DFT results

crystal, space group, case, experiment, method, remark, result
tetragonal CdAs2, #98, -, "a = 7.954, c = 4.678 Å (tetragonal, 300 K), density = 5.8 g/cm³ (directly measured)", HSE06 hybrid DFT, -, lattice constant a 8.059 Å; unit cell dimension c 4.701 Å; density ρ 5.705 g/cm^3; mean NN distance 2.530 Å; shortest Cd–neighbor distance in the first coordination shell 2.725 Å; longest Cd bond length in the first coordination shell 2.725 Å
cubic Mo3Mg, #223, -, -, GGA-PBEsol, -, bulk modulus B 203 GPa
NbRu2Zn, Fm-3m, on the lattice of WRu2Zn, -, HSEsol, -, bulk modulus B 296 GPa
hexagonal Pt2Sn, #194, -, -, HSE06 hybrid DFT, -, density of states within about 0.2 eV of the Fermi energy 0.358 states/eV per atom
Ag8CuSn3, P3m1, -, -, M06-SX, doubtful, density of states within about 0.4 eV of the Fermi energy 0.205 states/eV per atom
Ge2Bi2S5, -, "two-dimensional crystal, using the Ge2Bi2Se5 cell parameters", -, GGA-PBEsol, doubtful: the gap is so narrow that the bands may be inverted, me* 0.15 m0
hexagonal Sc5Ge3, #193, uniaxial strain ∥ [1-100]: +1.6%, -, GGA-PBEsol, -, density of states within about 0.4 eV of the Fermi energy 0.687 states/eV per atom; elastic strain energy 2.904 meV atom⁻¹; uniaxial stress (tension positive) 2.929 GPa
triclinic La4ScGa3O12, #2, using the La4AlGa3O12 cell parameters, -, r2SCAN meta-GGA, -, Debye temperature (elastic) 539.5 K
Ruddlesden-Popper Sr2SnO4, #139, 3 GPa, -, TASK, -, me* 0.43 m0
rhombohedral Cd2CrAl3O8, #166, -, -, GGA-PBEsol, -, volume 10.7 Å^3/atom
β-Mg2V2O7, -, -, volume = 12.13 Å³/atom (diffraction), GGA-PBEsol, -, volume 12.1 Å^3/atom
tetragonal V4Mo3Rh, #123, -, -, TM, -, R(589 nm) 62.38 %; refractive index at a wavelength of 589 nm 3.319; extinction coefficient k at 589 nm 4.079; refractive index at a wavelength of 193 nm 0.770; extinction coefficient k at 193 nm 2.690
triclinic InB3SbAs3, #1, -, -, PET-OMat-S (machine-learned potential), -, bulk modulus B 86 GPa
Sn2Ge3Se2Te3, Imm2, -1.5% uniaxial strain along [001], -, HSE06 hybrid DFT, -, calculated lowest direct band-gap energy E_dir 0.269 eV; elastic strain energy 0.601 meV atom⁻¹; uniaxial stress (tension positive) -0.462 GPa
monoclinic BaZnGa2Ge, #5, -, -, PET-OMat-S (machine-learned potential), -, volume 23.1 Å^3/atom
tetragonal ScInGa2N4, #123, -, -, DFT-LDA, -, density of states within about 0.2 eV of the Fermi energy 0.093 states/eV per atom